{"formula": "hexagonal TaSi2", "xc": "DFT-PBEsol", "a-axis lattice constant [Å]": 4.761, "c-axis length [Å]": 6.557, "experiment": "a = 4.781 Å (hexagonal)"}
{"formula": "lillianite Pb3Bi2S6", "xc": "revTPSS", "a-axis lattice constant [Å]": 4.097, "b [Å]": 13.400, "c-axis length [Å]": 20.788, "experiment": "a = 4.09, b = 13.58, c = 20.51 Å (diffraction, on the paper's own axes)"}
{"formula": "ICl", "sg": "P21/c, monoclinic", "xc": "LAK", "a-axis lattice constant [Å]": 12.015, "b [Å]": 4.460, "c-axis length [Å]": 11.910, "β angle [deg]": 116.62}
{"formula": "PbVO3Cl", "sg": "Pnma, orthorhombic", "xc": "DFT-PBE", "a-axis lattice constant [Å]": 10.621, "b [Å]": 5.332, "c-axis length [Å]": 7.417, "experiment": "a = 10.058, b = 5.289, c = 7.187 Å (single crystal, 298 K, single-crystal X-ray diffraction, on the paper's own axes)"}